formula  symmetry  method  formation energy [eV/atom]  lab value
TiFe2O4  Imma  BEEF-vdW  -1.86  TiFe2O4 (ulvöspinel, Fd-3m): formation enthalpy = -1493.8 kJ/mol (298.15 K)
rock-salt YSb  -  HSE06  -1.38  formation enthalpy = -249.3 kJ/mol, or -1.292 eV/atom (powder, high-temperature direct synthesis calorimetry)
Na2O2  P-62m  vdW-DF2  -1.38  formation enthalpy = -513.2 kJ/mol, or -1.33 eV/atom (hexagonal, 298 K)
LiOH  P4/nmm  HSE06+D3  -1.66  formation enthalpy = -487.23 kJ/mol, or -1.6833 eV/atom (298 K)
Ni3La4O10  Cmce  vdW-DF3-opt2  -2.59  -
SnTiNi2  Fm-3m  rVV10  -0.39  formation enthalpy = -187 kJ/mol (298 K, direct reaction calorimetry)
Bi2I4O13  P212121  optB86b-vdW  -0.71  -
In2La2BaSe7  Pbam  BLYP  -1.46  -
CaC2-type LuC2  -  LDA  -0.18  formation enthalpy = -117 kJ/mol (298 K)
AlFe3  Fm-3m  r2SCAN  -0.14  formation enthalpy = -78 kJ/mol (assessed experimental data)
B2 AlCo  Pm-3m  r2SCAN  -0.54  formation enthalpy = -108.4 kJ/mol (B2)
In3Yb  Pm-3m  MS2  -0.43  -
alpha-MoNa2O4  -  HSE06+D3  -2.08  formation enthalpy = -1534.3 kJ/mol (cubic, 298 K)
green phase CuSm2BaO5  -  RPBE  -2.44  -
xenotime TmPO4  -  HSEsol  -3.31  formation enthalpy = -1965 kJ/mol, or -3.394 eV/atom (powder, 298.15 K, oxide-melt solution calorimetry)
SnGa4S7  Pc  rVV10  -0.68  -